formula; space group; functional; volume [A^3/atom]; lab value
monoclinic CdSiO3; P21/c, monoclinic; revPBE; 13.7; volume 12.62 Å³/atom (293 K, diffraction)
cubic ZnTm; Pm-3m, cubic; optB88-vdW; 21.4; volume 21.70 Å³/atom (diffraction)
KOs2O6; Fd-3m; r2SCAN0; 14.0; volume 14.25 Å³/atom (diffraction)
malayaite (SnCaSiO5); -; MS2; 12.3; volume 12.17 Å³/atom (diffraction)
hexagonal RbScSe2O6; P63mc, hexagonal; HSEsol; 16.4; volume 16.57 Å³/atom (298 K, diffraction)
double perovskite WCa3O6; -; vdW-DF-cx; 12.7; volume 12.91 Å³/atom (diffraction)
type-I clathrate Cu3Ba4Ge20; -; DFT-LDA; 21.5; volume 22.53 Å³/atom (diffraction)
rhombohedral CrF3; R-3c, rhombohedral; GGA-PBEsol; 11.8; -
cubic In2Au; Fm-3m, cubic; HSE06+D3; 22.4; volume 22.91 Å³/atom (diffraction)
spinel Fe2ZnO4; -; revPBE+D3; 10.8; volume 10.74 Å³/atom (diffraction)
PrScO3; Pnma; BLYP; 13.8; volume 13.01 Å³/atom (298 K, diffraction)
orthorhombic LiClO4; Pnma, orthorhombic; vdW-DF-cx; 12.1; volume 12.05 Å³/atom (diffraction)
K3NaSn3Se8; P4/nbm; HSE; 31.6; -
rock-salt YbS; Fm-3m; DFT-LDA; 19.6; volume 22.87 Å³/atom (diffraction)
Ba3MgNb2O9; P-3m1; GGA-PBE; 14.0; volume 13.65 Å³/atom (diffraction)
tetragonal Sn2RbBr5; I4/mcm, tetragonal; r²SCAN; 33.8; -